CuGaO2 (Cmc21); rev-vdW-DF2; formation energy per atom: -1.20 eV atom⁻¹
Sb2Te (Cmce), at 6 GPa; PET-OMat-S (machine-learned potential) (remark: doubtful: it relaxed to a cell whose proportions differ from the given one's by over 8%); mean atomic volume: 27.4 Å³ per atom
WMo3S6Se2 (Cm), under 3 GPa; r2SCAN+D3(BJ); computed energy band gap: 0.79 eV
CdZn2S2Se (Imm2); PBEsol; length of lattice vector a: 3.928 Å; unit cell dimension b: 3.958 Å; length of lattice vector c: 16.97 Å; D_calc: 4.861 g/cm³; avg. NN distance rNN: 2.385 Å
AlCo2Ni (P21/m); r2SCAN; total magnetic moment per atom: 0.85 μB per atom
KGe3P3 (Pmc21), (001)-plane biaxial strain: -1.2%; LDA; computed energy band gap: 0.88 eV
In2S3 (R-3m); r2SCAN+rVV10; computed energy band gap: 0.95 eV [measured: In2S3 (beta, tetragonal, I41/amd): band gap 2.0 eV (single crystal, optical absorption)]
γ′-Fe4C; RPBE; total magnetic moment per atom: 1.64 μB per atom
Mn2PdCo (Pmmm); LDA (remark: not the ground state); Fermi velocity averaged over the Fermi surface: 2.440 10⁵ m/s; spin polarization near the Fermi level: 0.21 %; highest spin magnetic moment among all atomic sites: 2.168 μ_B
RuIrSi4 (P4/mmm), constrained to the RuCoSi4 lattice; r2SCAN; computed energy band gap: 0.00 eV
B2NAs (C2/m); GFN1-xTB (tight binding); mean atomic volume: 10.2 Å³ per atom
Ni3Ag3Sn2 (Pmm2); MACE-MPA-0 (machine-learned potential); incompressibility: 97 GPa
cubic perovskite BaTiO3, at 4 GPa, relaxed from Imma; LDA; computed energy band gap: 1.78 eV [measured: BaTiO3 (Pm-3m) at ambient pressure: band gap 3.41 eV (thermal gap from high-temperature equilibrium conductivity (above 600 C), conductivity minimum vs PO2)]
CuGaAsCl (I212121); rSCAN; CBM effective mass: 0.12 mₑ
BaPbSn2O6 (Amm2); PBE; CBM effective mass: 0.23 mₑ
CaC2 (P-1), started as P-1 (form 2); PBEsol; D_calc: 2.252 g/cm³; avg. NN distance rNN: 1.689 Å; length of lattice vector a: 3.789 Å; unit cell dimension b: 3.926 Å [measured: CaC2 (I4/mmm): density 2.22 g/cm³ (specific gravity)]